DFT results

## As1 Be1 Cs1 [P4/nmm]
GGA-PBEsol results
E_form: -0.33 eV/atom

## Be2 Cd1 S1 Se2 [Cmc21]
HSE results
cell volume per atom: 19.3 A^3/atom

## C1 Ge7 [Cm]
LDA results
cell volume per atom: 19.3 A^3/atom

## As4 Ca3 Cu2 Mg2 [P-3m1]
r²SCAN results
computed electronic band gap: 0.57 eV

## antiperovskite La3InO
GGA-PBEsol results
mean density of states in a window of roughly ±0.2 eV centred on E_F: 0.594 states/eV per atom
Voigt–Reuss–Hill shear modulus: 40.40 GPa
polycrystalline Young's modulus (Hill): 102.4 GPa
elastic stiffness coefficient c11: 135.0 GPa
elastic stiffness coefficient c12: 42.70 GPa
elastic stiffness coefficient c44: 36.97 GPa

## I2 S1 Sr2 [P-3m1]
LDA results
CBM effective mass: 0.54 m₀

## In1 Ta3 [Pm-3n]
LDA results
computed electronic band gap: 0.00 eV

## F1 Na1 [P63/mmc]
GGA-PBEsol results
wavenumber of the lowest-lying optical phonon at the Brillouin zone centre (negative if imaginary): 141.7 cm⁻¹
average lattice thermal conductivity at 300 K: 15.07 W m⁻¹ K⁻¹
in-plane (⊥ c) lattice thermal conductivity at 300 K: 11.68 W m⁻¹ K⁻¹
lattice thermal conductivity in the c direction at 300 K: 21.84 W m⁻¹ K⁻¹
isotopically pure lattice thermal conductivity κ_pure at 300 K, averaged over x, y and z: 15.07 W m⁻¹ K⁻¹
experiment: F1 Na1 (Fm-3m): thermal conductivity 10.5 W/(m K) (polycrystal, 273 K, pressed at 8000 atm), thermal conductivity 18.7 W/(m K) (295 K, experimental value quoted from Smirnov), thermal conductivity 21.1 W/(m K) (single crystal, 298 K)